Computed values

DFT-PBEsol predicts that orthorhombic FeSi2 (Cmce) has a cell length a of 9.782 Å, a lattice constant b of 7.708 Å and a cell length c of 7.746 Å. Measurements on it find a = 9.877, b = 7.814, c = 7.83 Å (beta, orthorhombic, Cmce setting, powder XRD, on the paper's own axes).

DFT-HSE06 gives a nickel-on-platinum substitution (NiPt) (12-fold site) in tetragonal Pt5Sn2 (P4/mmm) (sublattice concentration 1/20) a near-Fermi-level density of states (DOS, window half-width ≈ 0.4 eV) of 0.196 states/eV per atom.

DFT (LDA) gives a neutral missing copper atom (VCu) (site 2 of 2) in hexagonal NbCu2 (P6_3/mmc) (36 atoms/cell) a near-Fermi-level density of states (DOS, window half-width ≈ 0.4 eV) of 1.124 states/eV per atom.

PET-MAD-S 1.6 (machine-learned potential) predicts that neutral antisite sulfur on the germanium sublattice (SGe) (site 7 of 7) in monoclinic Ge7S2SeTe4 (Cm) (supercell size: 42 atoms, reference: pure elements) has an E_f of 0.85 eV.

DFT (LDA) gives Rh substituting for Ir (4-fold site) in BaIr2Sn2 (Cmme) (1 in 12) a near-Fermi-level density of states (DOS, window half-width ≈ 0.4 eV) of 0.634 states/eV per atom.

DFT-r2SCAN gives neutral antisite aluminum on the gallium sublattice (AlGa) in orthorhombic PtGaAl4 (Fddd) (supercell size: 24 atoms, reference: pure elements) an E_f of 0.65 eV.

DFT-HSE06 predicts that tetragonal Zn5In2Se8 (I-4m2) has a ΔHf of -0.79 eV per atom.

PET-OMAD-S (machine-learned potential) predicts that orthorhombic TiMoSi (Pnma) has a volume per atom of 14.9 Å³ per atom.

DFT-r2SCAN predicts that a (111)-oriented cubic Rb2ReCl6 surface (Fm-3m) (23.0 Å thick layer) (remark: not the ground state) has an ionization potential of 5.79 eV.

DFT-HSE06 gives a (11-20)-oriented rhombohedral LiCrSe2 surface (R-3m) (7.3 Å thick layer) a calculated energy band gap of 0.94 eV.

DFT-HSE06 predicts that a (110)-oriented L21 GdPd2In surface (4.8 Å thick layer) (remark: doubtful: it includes the strain energy of another functional's geometry) has a surface energy σ of 0.85 J/m².

MACE-MPA-0 (machine-learned potential) predicts that tetragonal V5RuFe4 (P4/mmm) (remark: without LO-TO splitting) has an ω_max(Γ) of 283 cm-1.

r2SCAN+SOC gives a lanthanum-on-yttrium substitution (LaY) (next to 3 P and 3 Te) in rhombohedral Y8P3Te4Se (R-3m) (sublattice concentration 1/16) a near-Fermi-level density of states (DOS, window half-width ≈ 0.4 eV) of 0.365 states/eV per atom.

DFT-PBEsol gives a neutral missing indium atom (VIn) (site 1 of 8) in a sheet of ordered InTe0.125S0.25Se0.625 (32 atoms/cell) (remark: doubtful) a total spin moment per cell of 0.333 Bohr magnetons and a maximum local spin moment of 0.040 Bohr magnetons.

DFT-HSE06 gives a (10-10)-oriented hexagonal Y2ZrIr3 surface (P6_3/mmc) (9.8 Å thick layer) a calculated energy band gap of 0.00 eV.

DFT (LDA) predicts that monoclinic Be3Se2S (C2/m) (remark: doubtful) has an electron effective mass m* of 0.50 mₑ.

DFT-PBEsol gives orthorhombic Zr2NiPt (Pmc2_1) a near-Fermi-level density of states (DOS, window half-width ≈ 0.4 eV) of 0.827 states/eV per atom, a G_Hill of 41.50 GPa, a modulus of elasticity (Hill average) of 114.8 GPa, a Γ-point frequency of the computational cell's topmost phonon branch of 212.4 cm-1, a Poisson's ratio (Voigt–Reuss–Hill average) of 0.384 and a longitudinal sound velocity vl (polycrystalline) of 4.611 km s⁻¹.

DFT-PBEsol predicts that the (10-10) surface of Sc4PtNi2Au (R-3m) (6.6 Å film) has a near-Fermi-level density of states (DOS, window half-width ≈ 0.2 eV) of 0.775 states/eV per atom.

DFT-PBEsol gives a (100)-oriented monoclinic Pd7InSb2As2 surface (C2/m) (8.1 Å thick layer) a work function φ of 4.57 eV.

DFT-PBEsol gives a slab model of the (11-20) surface of Pt2NiAg (thickness ~8 Å, Zn replacing the outermost Ag atoms) a magnetic moment of 0.30 μB/atom.

DFT-PBEsol gives tetragonal Mg2Mo4Ni5Rh (I4/mmm) a volume per atom of 13.2 Å³ per atom.

r2SCAN+D3(BJ)+SOC gives a copper-on-calcium substitution (CuCa) in inverse perovskite Ca3SnO (sublattice concentration 1/21) a calculated HOMO-LUMO gap of 0.000 eV.

MVS gives RhAgTe4 (P2/m) a near-Fermi-level density of states (DOS, window half-width ≈ 0.2 eV) of 0.301 states/eV per atom.

DFT-r2SCAN predicts that neutral antisite platinum on the tantalum sublattice (PtTa) in tetragonal TaPt (P4/nmm) (32-atom host supercell, Pt-rich regime) has an E_f of 0.16 eV.

DFT-PBEsol gives orthorhombic Nb3V3C4 (Amm2) a longitudinal sound velocity vl (polycrystalline) of 7.871 km s⁻¹, a shear sound speed (polycrystalline) of 4.343 km s⁻¹ and an elastic Debye temperature θD of 656.3 K.

DFT-HSE06 predicts that a (010)-oriented monoclinic Y2CrMnO6 surface (P2_1/c) (11.3 Å thick layer) (remark: not the ground state) has a calculated energy band gap of 2.51 eV.

SevenNet-0 (machine-learned potential) gives a neutral Pt vacancy in MgPtSn (F-43m) (24-atom cell, from the pure elements) an E_f of 1.97 eV.

DFT (LDA) predicts that a fluorine-on-oxygen substitution (FO) in tetragonal MoOCl4 (I4) (sublattice concentration 1/4) has a total spin moment per cell of 1 Bohr magnetons and a maximum local spin moment of 0.430 Bohr magnetons.

DFT-HSE06 gives a gold-on-niobium substitution (AuNb) (site 2 of 2) in monoclinic NbTe2 (C2/m) (sublattice concentration 1/9) a near-Fermi-level density of states (DOS, window half-width ≈ 0.4 eV) of 0.389 states/eV per atom.

DFT-HSE06 predicts that a (110)-oriented cubic MgIrAgIn surface (F-43m) (4.6 Å thick layer) has a calculated energy band gap of 0.00 eV.

DFT (LDA) gives a neutral Sn-on-Ge antisite (next to 1 Ge and 3 Sn) in Sn7Ge5Si4 (P1) (32-atom cell, from the pure elements) (remark: doubtful: it includes the strain energy of another functional's geometry) an E_f of 0.08 eV.

DD-RSH-CAM gives orthorhombic BeCd4Te5 (Imm2) a calculated maximum gap around the Fermi energy of 2.085 eV and a calculated HOMO-LUMO gap of 2.085 eV.